At the PBEsol level, FeIrNiAl in Pmmm shows an atomic volume of 12.4 Å³/atom.
At the AM05 level, CaIn₂Sb in P4/mmm, #123 (external pressure of 4.5 GPa) shows an atomic volume of 23.9 Å³/atom.
According to r2SCAN, Be₂Ca₃Cu₂P₄ in P3̄m1, #164 has an atomic volume of 17.5 Å³/atom.
At the PBEsol level, CaIn₄V₂ in I4/mmm, #139 (remark: not the ground state) shows an atomic volume of 20.0 Å³/atom.
At the PBEsol level, InNb₃Ru₄ in R3̄m, #166 ((0001) biaxial strain, ε = -1.5%) shows an atomic volume of 15.4 Å³/atom.
According to r2SCAN, CrFePt₆ in P4/mmm, #123 ((110) biaxial strain, ε = -1.6%) has an atomic volume of 14.6 Å³/atom.
At the HSE06 level, chalcopyrite-type zinc germanium diphosphide (under uniaxial strain of +3% in the [110] direction) shows an atomic volume of 20.4 Å³/atom. When unstrained ZnGeP2 (I-42d) is measured, the volume is 20.05 Å³/atom (diffraction).
According to r2SCAN, VAu3 in I4/mmm (remark: not the ground state) has an atomic volume of 16.9 Å³/atom.